{"formula": "AsBiRb2Sn2", "sg": "P3m1, trigonal", "xc": "LAK", "average volume per atom [A^3/atom]": 39.4}
{"formula": "PtSbYb", "sg": "F-43m, cubic", "xc": "SevenNet-l3i5 (machine-learned potential)", "average volume per atom [A^3/atom]": 24.2}
{"formula": "U2CuAuSn2", "sg": "P-3m1", "case": "2 + 2 superlattice", "xc": "MACE-MPA-0 (machine-learned potential)", "average volume per atom [A^3/atom]": 21.2}
{"formula": "Fe2Mn2NbTa", "sg": "Imm2, orthorhombic", "case": "(1,1) superlattice", "xc": "r2SCAN", "average volume per atom [A^3/atom]": 12.7}
{"formula": "AgCuIn2", "sg": "P-6m2, hexagonal", "xc": "HSE06", "average volume per atom [A^3/atom]": 19.6}
{"formula": "orthorhombic IrSi", "experiment": "volume = 13.99 Å³/atom (diffraction)", "xc": "PBEsol", "average volume per atom [A^3/atom]": 14.0}
{"formula": "CoSi2", "sg": "I4/mcm, tetragonal", "experiment": "CoSi2 (Fm-3m): volume = 12.87 Å³/atom (diffraction)", "xc": "PBEsol", "average volume per atom [A^3/atom]": 11.8}
{"formula": "Al2Ru", "sg": "Pnma, orthorhombic", "xc": "PET-MAD-S 1.6 (machine-learned potential)", "average volume per atom [A^3/atom]": 13.8}
{"formula": "Ge2SSeSn2Te2", "sg": "Pc, monoclinic", "case": "(2,2) superlattice", "xc": "HSE06", "average volume per atom [A^3/atom]": 27.2}
{"formula": "AlCd2Rh4Ti", "sg": "P4/mmm, tetragonal", "xc": "PET-MAD-S 1.6 (machine-learned potential)", "average volume per atom [A^3/atom]": 15.1}
{"formula": "P2ScZr3", "sg": "I4mm, tetragonal", "xc": "PBEsol", "average volume per atom [A^3/atom]": 17.9}
{"formula": "AgGa3AsPSe2", "sg": "Pmm2", "case": "3 + 3 superlattice", "xc": "HSE06", "average volume per atom [A^3/atom]": 23.3}
{"formula": "CdInSi2Sr4", "sg": "Pmm2, orthorhombic", "case": "(1,1) superlattice", "xc": "r2SCAN", "average volume per atom [A^3/atom]": 32.0}
{"formula": "Sc2AgCu", "sg": "Cmcm", "xc": "MACE-MPA-0 (machine-learned potential)", "average volume per atom [A^3/atom]": 18.9}
{"formula": "HfMn4Zn", "sg": "F-43m, cubic", "xc": "r2SCAN", "remark": "doubtful: a missing or small moment may come from starting with too little spin, or none", "average volume per atom [A^3/atom]": 12.7}
{"formula": "Zn2SeS", "sg": "P-4m2", "case": "2 + 2 superlattice", "xc": "PBEsol", "average volume per atom [A^3/atom]": 20.7}
{"formula": "Ca2Mg2TaNbN6", "sg": "P1", "case": "2 + 2 superlattice", "xc": "PET-MAD-S 1.6 (machine-learned potential)", "average volume per atom [A^3/atom]": 14.0}
{"formula": "AgHfNi4", "sg": "F-43m, cubic", "xc": "PBEsol", "average volume per atom [A^3/atom]": 12.7}
{"formula": "η-CFe2", "xc": "HSEsol", "remark": "doubtful", "average volume per atom [A^3/atom]": 9.4}
{"formula": "CNTi4", "sg": "Pmma, orthorhombic", "case": "(2,2) superlattice", "xc": "GFN1-xTB (tight binding)", "average volume per atom [A^3/atom]": 12.5}
{"formula": "Se4VZn2", "sg": "I-4, tetragonal", "xc": "SevenNet-l3i5 (machine-learned potential)", "average volume per atom [A^3/atom]": 24.9}
{"formula": "HfZrNi2Si2Ge2", "sg": "Pm", "case": "2 + 2 superlattice", "xc": "MACE-MPA-0 (machine-learned potential)", "average volume per atom [A^3/atom]": 15.7}
{"formula": "Ag3In", "sg": "I4/mmm", "experiment": "Ag3In (Pm-3m): volume = 17.79 Å³/atom (diffraction)", "xc": "r2SCAN", "average volume per atom [A^3/atom]": 18.4}
{"formula": "CoIrNiPtCu6", "sg": "P1", "case": "2 + 2 superlattice", "xc": "PBEsol", "average volume per atom [A^3/atom]": 11.9}
{"formula": "Br4Li2Mn", "sg": "Cmmm, orthorhombic", "xc": "r2SCAN", "average volume per atom [A^3/atom]": 23.8}
{"formula": "CsKGa2Pb2", "sg": "P4mm", "xc": "PET-OMat-S (machine-learned potential)", "average volume per atom [A^3/atom]": 36.3}
{"formula": "CoMnNiPd", "sg": "R-3m, rhombohedral", "case": "(2,2) superlattice", "xc": "r2SCAN", "remark": "doubtful", "average volume per atom [A^3/atom]": 12.8}
{"formula": "GeLa2PTe2Y2", "sg": "Cmmm, orthorhombic", "case": "(3,3) superlattice", "xc": "HSE06", "average volume per atom [A^3/atom]": 29.0}
{"formula": "Pd", "sg": "Im-3m, cubic", "experiment": "Pd (Fm-3m): volume = 14.75 Å³/atom (diffraction)", "xc": "EAM (force field)", "average volume per atom [A^3/atom]": 15.2}
{"formula": "AgAuIn2", "sg": "P21/c, monoclinic", "case": "(2,2) superlattice", "xc": "HSE06", "average volume per atom [A^3/atom]": 21.2}
{"formula": "NiPdSi", "sg": "P4/nmm, tetragonal", "xc": "PET-OMat-S (machine-learned potential)", "average volume per atom [A^3/atom]": 12.8}
{"formula": "PtAlIn", "sg": "P4/nmm", "case": "1 + 1 superlattice", "xc": "MS-B86bl", "average volume per atom [A^3/atom]": 19.5}